GGA-PBEsol gives the (11-20) surface of ordered Ge1.5Si1.5C (space group P3m1) (8.4 Å thick) a density of states within about 0.2 eV of the Fermi level of 0.272 states/eV per atom. GGA-PBEsol predicts that a substitutional vanadium impurity at the tantalum site in ordered Ta0.5Nb0.5N (space group P-6m2) (x_V = 25%) has a lattice constant a of 2.933 Å, a lattice constant c of 5.481 Å, a mean distance from the doped site to its 6 nearest neighbours of 2.147 Å and a change in volume per atom of -2.278 %. LDA predicts that a N_O center in MgO (space group I4/mmm) (biaxial ε∥ = +0.8% on (001), doping level 1/27) has a net spin moment of the cell of 1 μB and a largest spin moment on one atom of 0.575 μB. LDA predicts that the (110) surface of 3C-SiC (space group F-43m) (6.1 Å slab, dangling bonds saturated with H) has an electron affinity of 2.96 eV. HSEsol gives Si-XII (remark: doubtful: the gap is so narrow that the bands may be crossed or inverted) a computed band gap of 0.10 eV. Experimentally, Si (diamond structure, Fd-3m) has a band gap of 1.12 eV. LAK predicts that RuSn2 (space group I4/mcm) has a density of states within about 0.4 eV of the Fermi level of 0.564 states/eV per atom. PET-OMat-S (machine-learned potential) predicts that a Zn_Al center in AlBN2 (space group P3m1) (1/9 substitution) has a substitution energy of 3.77 eV. GGA-PBE gives the (11-20) surface of ordered HgSe0.5Te0.5 (space group P3m1) (9.1 Å thick) an electron affinity of 4.53 eV. GGA-PBE gives a thin film exposing the (0001) face of CrSn2 (ca. 10 Å thick) a computed band gap of 0.00 eV. GGA-PBEsol gives the (110) surface of CsCl-type AlPt (6.5 Å thick) a density of states within about 0.2 eV of the Fermi level of 0.418 states/eV per atom. GGA-PBEsol gives an Ag_Zn center (site 1 of 4) in MgBeZn4Se6 (space group P3m1) (1/12 substitution) a substitution energy of 1.89 eV. vdW-DF-C09 predicts that monoclinic Ni3Se4 has a density of states within about 0.4 eV of the Fermi level of 0.642 states/eV per atom. HSE06@PBE predicts that HInO2 (space group Pmn21) has a computed band gap of 3.64 eV. As measured, it has an optical gap of 3.7 eV (at an unstated temperature, by diffuse reflectance, on a powder). r²SCAN gives a neutral Vac_V center in MoVS2Te2 (space group P3m1) (24-atom supercell, elemental reference states) (remark: doubtful: it includes the strain energy of another functional's geometry) a formation energy of 3.09 eV. GGA-PBEsol predicts that IrCo2Pt3 (space group P-3m1) has a formation energy of 0.03 eV per atom. LDA gives a neutral V_Nb center in ScNbB2 (space group Pmn21) (32-atom supercell, elemental reference states) (remark: doubtful: it includes the strain energy of another functional's geometry) a formation energy of 4.96 eV. PW91 gives Nb3Te4 (space group P63/m) a density of states within about 0.4 eV of the Fermi level of 0.420 states/eV per atom. PBE0@PBE gives the (10-10) surface of Mg6SeTe5 (space group P-3m1) (3.6 Å thick) an ionization potential of 5.34 eV. GGA-PBEsol predicts that the (11-20) surface of Y4AgHg2In (space group R-3m) (12.9 Å thick) has a density of states within about 0.2 eV of the Fermi level of 1.051 states/eV per atom. r²SCAN predicts that a Sb_Pb center (next to 1 Se and 5 Te) in ordered PbSe0.2Te0.8 (space group I4/mmm) (x_Sb = 20%) has a lattice constant a of 4.560 Å, a lattice constant c of 31.93 Å, a mean distance from the doped site to its 6 nearest neighbours of 3.167 Å and a change in volume per atom of -2.007 %. PBE+D3(BJ) predicts that TaAsCl (space group P-6m2) has a density of states within about 0.4 eV of the Fermi level of 0.463 states/eV per atom. r²SCAN predicts that the (001) surface of Cs2AgF4 (space group I4/mmm) (22.2 Å film) has a computed band gap of 0.00 eV. As measured, bulk Cs2AgF4 (phase not stated) has an optical gap of 2.2 eV (optical absorption). revTPSS gives NiSi2 (space group Fm-3m) a density of states within about 0.4 eV of the Fermi level of 0.299 states/eV per atom. GGA-PBE predicts that the (11-20) surface of GeSb2Se2Te2 (space group R-3m) (8.5 Å film) has a computed band gap of 0.00 eV. GGA-PBE predicts that La4HfZr2O12 (space group R-3) (remark: doubtful: it includes the strain energy of another functional's geometry) has a formation energy of -3.53 eV per atom. GGA-PBEsol predicts that a neutral V_S center (site 2 of 5) in ordered Mg0.4Zn0.6S (space group Cm) (supercell size: 30 atoms) has a mean outward shift of the defect site's first shell of neighbours of -0.251 Å and a largest shift of a host atom of 0.266 Å. GGA-PBE predicts that a nanosheet of MnPS3 (space group C2/m) (2-layer stack) (remark: not the ground state) has a net magnetic moment of 1.00 μB per atom. r²SCAN predicts that an As_S center (site 1 of 4) in NaLiMn2S4 (space group Pmm2) (x_As = 25%) (remark: not the ground state) has a density of states within about 0.4 eV of the Fermi level of 0.222 states/eV per atom, a spin polarisation near the Fermi level of 82.14 %, a net spin moment of the cell of 7.061 μB and a largest spin moment on one atom of 3.823 μB. revPBE predicts that zinc-blende InBi (remark: doubtful) has a density of states within about 0.2 eV of the Fermi level of 0.076 states/eV per atom. PBE+D3(BJ) predicts that a nanosheet of ordered In0.5Ga0.5Se (space group R3m) (2-layer stack) has a mean distance to the nearest neighbour of 2.573 Å, a height between the outermost atoms of 13.28 Å and a mean spacing of the layers of 8.153 Å. r²SCAN gives the (11-20) surface of InGaPAs (space group P3m1) (6.1 Å thick) an electron affinity of 4.49 eV. rev-vdW-DF2 predicts that a neutral Mo-on-Te antisite (site 2 of 3) in WMoSeTe3 (space group P3m1) (24-atom cell, from the pure elements) has a formation energy of 3.73 eV.